DFT results

Crystal  Symmetry  System  Method  Remark  Result  experiment
BaSrCa2Ti4O12  I4/mmm  +3% biaxial strain in the (001) plane, other dimensions held  GGA-PBE  doubtful  hole effective mass (harmonic mean over directions) 1.268 m0; strain energy per atom 25.38 meV/atom  -
Ca<sub>2</sub>TiMnO<sub>6</sub>  Fm-3m, #225  with the lattice vectors of Sr<sub>2</sub>TiMnO<sub>6</sub>  GGA-PBEsol  -  calculated band gap E<sub>g</sub> 0.84 eV  -
Hf2Zr2CN3  Imm2  +1% biaxial strain in the (010) plane  GGA-PBEsol  -  calculated band gap E<sub>g</sub> 0.00 eV  -
HfF2I2  Cmmm  at 1.5 GPa  vdW-DF-C09  -  hole effective mass (harmonic mean over directions) 0.624 m0  -
CdSb  Pbca, #61  -  MACE-MPA-0+D3(BJ) (machine-learned potential)  -  mean atomic volume 28.8 Å³ per atom  volume = 28.46 Å³/atom (diffraction)
TaW<sub>2</sub>Mo  P2/m, #10  -  GGA-PBE  -  wavenumber of the lowest-lying optical phonon at the Brillouin zone centre (negative if imaginary) 142.2 1/cm  -
trigonal Ga4TeSeS2  P3m1  -  PET-MAD-S 1.6+D3(BJ) (machine-learned potential)  -  mean atomic volume 24.2 Å³ per atom  -
WMo2  P-3m1  -  PET-MAD-S 1.6 (machine-learned potential)  -  mean atomic volume 15.9 Å³ per atom  -